H2CdO2 in P-3m1, No. 164
functional: r2SCAN+D3(BJ)
volume: 9.8 Å³/atom
lab value: H2CdO2 (Cm): volume 9.85 Å³/atom (diffraction)

Ga3AlO6 in Cm, No. 8, (100)-plane biaxial strain: -0.8%
functional: MACE-MPA-0 (machine-learned potential)
volume: 10.6 Å³/atom

γ-Co2SiO4, ε_[001] = -1%, uniaxial
functional: MACE-MPA-0 (machine-learned potential)
volume: 10.0 Å³/atom
lab value: unstrained Co2SiO4 (Pnma): volume 10.51 Å³/atom (2 K, diffraction)

WReO6 in Pmma, No. 51, ε_[100] = +1%, uniaxial
functional: DFT-PBEsol
volume: 13.5 Å³/atom

K2SeBr6 in Fm-3m, No. 225, ε_[110] = -1%, uniaxial
functional: DFT (LDA)
volume: 28.4 Å³/atom
lab value: unstrained K2SeBr6 (Fm-3m): volume 30.91 Å³/atom (diffraction)

Ta3SbO10 in Pmm2, No. 25, ε_[001] = +2.4%, uniaxial
functional: PET-OMAD-S (machine-learned potential)
volume: 13.9 Å³/atom

Ir4CoCu4Al7 in Cmm2, No. 35
functional: MACE-MPA-0 (machine-learned potential)
volume: 13.5 Å³/atom

Ni2PdSn in F-43m, No. 216
functional: MACE-MPA-0 (machine-learned potential)
volume: 14.3 Å³/atom